* PbCdSe2 [P3m1]: HSE03 calculated bandgap 1.4 eV
* matlockite-type CaFCl, +2.4% (100) biaxial strain: AM05 energy difference ΔE with respect to the unstrained lattice 5.598 meV per atom, direction-averaged in-plane stress σip (positive for tension) 2.098 GPa
* MoSSe [P6₃mc, hexagonal], uniaxially strained by +1.6% along [1-100]: DFT-LDA (remark: doubtful) conduction-band effective mass 0.54 m₀
* ZrTiN2O [Cc], -3% biaxial strain in the (001) plane, other dimensions held: r2SCAN meta-GGA mh* (harmonic average over directions) 1.593 m₀
* CdZnSSe [P3m1, trigonal], at 6 GPa: DFT (PBEsol) lowest optical-branch frequency at the BZ center (negative for an imaginary mode) 29.25 cm^-1
* monoclinic dicopper tin trisulfide, uniaxially strained by -1.6% along [010]: DFT-LDA energy difference ΔE with respect to the unstrained lattice 1.347 meV per atom, σ (uniaxial, tension positive) -1.405 GPa
* Fe₃Co₂Ni [Cmmm, orthorhombic]: DFT (PBEsol) maximum first-shell bond length around iron 3.035 Å
* TiHfCN [P4/mmm, tetragonal], +0.75% (001) biaxial strain: DFT (PBE) lattice parameter a 3.161 Å, lattice parameter c 4.479 Å, crystal density 9.363 g cm⁻³, mean NN distance 2.235 Å, minimum first-shell distance around Ti 2.235 Å, maximum first-shell bond length around titanium 2.240 Å
* cubic vanadium carbide: r2SCAN meta-GGA D(E) averaged from about 0.2 eV below to about 0.2 eV above EF 0.541 states/eV per atom, average Fermi velocity 4.874 10⁵ m/s
* Ni₄GePt [P-6m2, hexagonal]: DFT (PBEsol) volume per atom 12 Å³ per atom
* Li₈HfO₆ [R-3, rhombohedral], +2.4% equibiaxial strain in (11-20), other strain components zero: PBE0@PBE calculated smallest direct gap 7.740 eV
* BST50 [P4/mmm, tetragonal], ordered P4/mmm structure with 67% unlike-atom pairs: HSE03 (remark: doubtful: it includes the strain energy of another functional's geometry) energy difference ΔE with respect to the I4mm ordered configuration 1.040 meV per atom
* SnSiC2 [P-4m2], on the lattice of GeSiC2: DFT (PBE) calculated smallest direct gap 2.299 eV
* CsCl-type ScRu: r2SCAN meta-GGA volume per atom 16 Å³ per atom; vs measured: volume = 16.43 Å³/atom (diffraction)
* ZnCdAl₄O₈ [F-43m, cubic]: r2SCAN meta-GGA (remark: doubtful) mh* (harmonic average over directions) 0.950 m₀
* In₃P₂Sb [I-4m2, tetragonal]: DFT-LDA (remark: doubtful) C44 34.10 GPa, νH 0.316, hardness (Vickers, empirical estimate) 3.738 GPa, vL (polycrystal) 4.194 km s⁻¹, vt (polycrystal) 2.174 km s⁻¹, Debye temperature from elastic constants 238.8 K
* W₂Se₃Te [P-6m2, hexagonal], ordered P3m1 structure with 15% unlike-atom pairs: DFT-LDA (remark: doubtful) mh* (harmonic average over directions) 0.566 m₀
* CrNbSe₄, two-dimensional (2D) nanosheet: DFT (PBE) calculated bandgap 0.0 eV
* Mg2CdZn5Se8 [R3m]: DFT (PBEsol) mh* (harmonic average over directions) 0.434 m₀
* InAl3O6 [Cm], on the lattice of InGa3O6: HSE06 hybrid DFT calculated bandgap 4.4 eV
* Ba₂SrTi₃O₉ [Cmmm, orthorhombic]: DFT (PBEsol) formation energy from the elements -3.3 eV per atom
* Cd3SSe2 [Cc]: SevenNet-0 (machine-learned potential) formation energy from the elements -0.6 eV per atom
* RuWO₅ [I4mm, tetragonal]: PW91 D(E) averaged from about 0.2 eV below to about 0.2 eV above EF 0.587 states/eV per atom
* RbH8InN4 [P4/n]: SevenNet-l3i5+D3(BJ) (machine-learned potential) formation energy from the elements -0.3 eV per atom
* rhombohedral antimony [R-3m, rhombohedral]: PET-OMat-S (machine-learned potential) volume per atom 32 Å³ per atom; vs measured: volume = 30.21 Å³/atom (299 K, diffraction)
* hafnium nitride [P6₃/mmc, hexagonal], uniaxial ε_[0001] = +3.6%, ε⊥ = 0: DFT (PBE) D(E) averaged from about 0.2 eV below to about 0.2 eV above EF 0.298 states/eV per atom, energy difference ΔE with respect to the unstrained lattice 24.65 meV per atom, σ (uniaxial, tension positive) 17.92 GPa
* BSbGaAl₂As₅ [R3m, rhombohedral]: HSEsol calculated bandgap 0.0 eV
* MnZnSe2 [C2/m], +1% biaxial strain in the (001) plane: DFT (PBEsol) magnetic moment per atom 0.0 μB per atom
* Ga₂TeSe [R3m, rhombohedral], at 8 GPa: revPBE+D3(BJ) lowest optical-branch frequency at the BZ center (negative for an imaginary mode) 59.40 cm^-1
* Ti3Co3GeSi2 [P-62m], +1% uniaxial strain along [1-100]: DFT (PBE) magnetic moment per atom 0.0 μB per atom
* indium monosulfide [P6₃mc, hexagonal]: r2SCAN meta-GGA volume per atom 28 Å³ per atom; vs measured: InS (Pnnm): volume = 23.29 Å³/atom (diffraction)
* 2H-aluminum phosphide, +2% equibiaxial strain in (0001), other strain components zero: r2SCAN meta-GGA (remark: without LO-TO splitting) top zone-centre optical mode 419 cm^-1